DFT results

We ran PET-OMAD-S (machine-learned potential) on NaHZnSiO4 [P212121, orthorhombic] ((100) biaxial strain, ε = +1.5%) and found that its ΔE vs. the undeformed cell is 2.304 meV per atom and its mean in-plane stress σ∥ (positive = tensile) is 2.075 GPa.
We ran DFT-PBE on Sr2RuSnO6 [I4/m, tetragonal] (ε_[100] = -2.4%, uniaxial) (remark: not the ground state) and found that its magnetic moment is 0.20 μB per atom.
When HfRhGe [P-62m, hexagonal] ((0001) biaxial strain, ε = -2%) is calculated with DFT-r2SCAN, the lattice parameter a is 6.438 Å, the lattice parameter c is 4.000 Å, the theoretical density is 12.29 g/cc, the ⟨dNN⟩ is 2.579 Å, the shortest Hf–X distance (X in the first shell) is 2.767 Å and the distance from Hf to its farthest first-shell neighbor is 3.313 Å. When unstrained HfRhGe (P-62m) is measured, a = 6.591, c = 3.882 Å (X-ray powder diffraction).
When MnCo3PbSi3 [R3] is calculated with MACE-MPA-0 (machine-learned potential), the enthalpy of formation is -0.11 eV atom⁻¹.
We ran DFT-PBE on GaAlO3 [Cm, monoclinic] ((010) biaxial strain, ε = -1%) and found that its reciprocal of the direction-averaged inverse hole effective mass is 3.958 m0, its ΔE vs. the undeformed cell is 2.652 meV per atom and its mean in-plane stress σ∥ (positive = tensile) is -3.845 GPa.
We ran EAM (force field) on CoAg3 [Pmm2, orthorhombic] (ε_[100] = -1.5%, uniaxial) and found that its ΔE vs. the undeformed cell is 1.536 meV per atom and its applied uniaxial stress (σ > 0 for tension) is -2.145 GPa.
When GeSb2S2Te2 [R3m, rhombohedral] ((0001) biaxial strain, ε = +2%) is calculated with DFT (LDA), the calculated minimum direct energy gap is 0.526 eV.
We ran BLYP on PdNi [R-3m, rhombohedral] (cell parameters taken from CoNi) and found that its average DOS within approximately ±0.2 eV of the Fermi level is 1.312 states/eV per atom, its average Fermi velocity is 3.552 10⁵ m/s, its spin polarization near EF is -68.15 % and its maximum site-projected spin moment is 0.708 μ_B.